[BLYP] CsInW2O8 (P-3m1): volume = 22.7 Å³/atom
[PET-OMAD-S (machine-learned potential)] Cd3Pt4Ag (I4/mmm): volume = 16.4 Å³/atom
[r2SCAN meta-GGA] WTi4 (C2/m): volume = 16.8 Å³/atom
[OFR2] Ti3TaMoAl (I4/mmm): volume = 16.3 Å³/atom
[PET-OMat-S+D3(BJ) (machine-learned potential)] CuZnScSe3 (Cm): volume = 23.4 Å³/atom
[DFT (PBEsol)] Si2CGe (Fmm2), ε_[001] = -1.6%, uniaxial: volume = 16.1 Å³/atom
[r2SCAN meta-GGA] Ge4SnSe3Te2 (R3m): volume = 26.3 Å³/atom
[DFT-LDA] TiPdGe (P-62m), +2.4% biaxial strain in the (0001) plane: volume = 15.1 Å³/atom [measured: unstrained TiPdGe (P-62m): volume 15.52 Å³/atom (293 K, diffraction)]
[HSE06 hybrid DFT] Au3Zn2Al (Cmmm), at 2.5 GPa: volume = 15.6 Å³/atom
[DFT (PBEsol)] Hf2Ti2In (Immm): volume = 19.5 Å³/atom
[r2SCAN meta-GGA] CsKPdCl4 (Pmmm), (001) biaxial strain, ε = -3%: volume = 32.0 Å³/atom
[HSE06+D3] GaSeBr (P21/m): volume = 30.2 Å³/atom